Within rVV10, GeS₃Se₃Zr₂ (#156) (remark: without LO-TO splitting) is found to have a highest phonon wavenumber at q = 0 (without LO–TO splitting) of 316 cm^-1.
Ti₂W (#139) (+3% biaxial strain in the (001) plane, other dimensions held) was studied in SevenNet-0 (machine-learned potential) (remark: without LO-TO splitting), where its highest phonon wavenumber at q = 0 (without LO–TO splitting) equals 231 cm^-1.
Within r2SCAN+D3(BJ), PtS₂Se₂Ti (#164) (remark: without LO-TO splitting) is found to have a highest phonon wavenumber at q = 0 (without LO–TO splitting) of 350 cm^-1.
ReRh₂ (#63) (+2% biaxial strain in the (010) plane, other dimensions held) was studied in PBEsol (remark: without LO-TO splitting), where its highest phonon wavenumber at q = 0 (without LO–TO splitting) equals 234 cm^-1.
CaPbSe2 (R-3m) was studied in PBEsol (remark: without LO-TO splitting), where its highest phonon wavenumber at q = 0 (without LO–TO splitting) equals 197 cm^-1.
Within HSE06, CuTaO3 (R-3c) (remark: without LO-TO splitting) is found to have a highest phonon wavenumber at q = 0 (without LO–TO splitting) of 893 cm^-1.
AgCu₂Sn (#99) was studied in PBEsol (remark: without LO-TO splitting), where its highest phonon wavenumber at q = 0 (without LO–TO splitting) equals 193 cm^-1.
Within HSE06, Pt₃Sc₂Ti (#71) (remark: without LO-TO splitting) is found to have a highest phonon wavenumber at q = 0 (without LO–TO splitting) of 280 cm^-1.
AuBaSbSr (#216) was studied in MACE-MPA-0 (machine-learned potential) (remark: without LO-TO splitting), where its highest phonon wavenumber at q = 0 (without LO–TO splitting) equals 99 cm^-1.
Experiment gives ScVO4 (I41/amd) a highest zone-centre phonon of 914.2 cm⁻¹ (powder, Raman). Within r2SCAN, zircon-type scandium vanadate (remark: without LO-TO splitting) is found to have a highest phonon wavenumber at q = 0 (without LO–TO splitting) of 939 cm^-1.
Within HSE06, PbTa₂O₆ (lead metatantalate) (#12) (remark: without LO-TO splitting) is found to have a highest phonon wavenumber at q = 0 (without LO–TO splitting) of 855 cm^-1.
Within rVV10, Ge₂H₆Ni (#164) (remark: without LO-TO splitting) is found to have a highest phonon wavenumber at q = 0 (without LO–TO splitting) of 1225 cm^-1.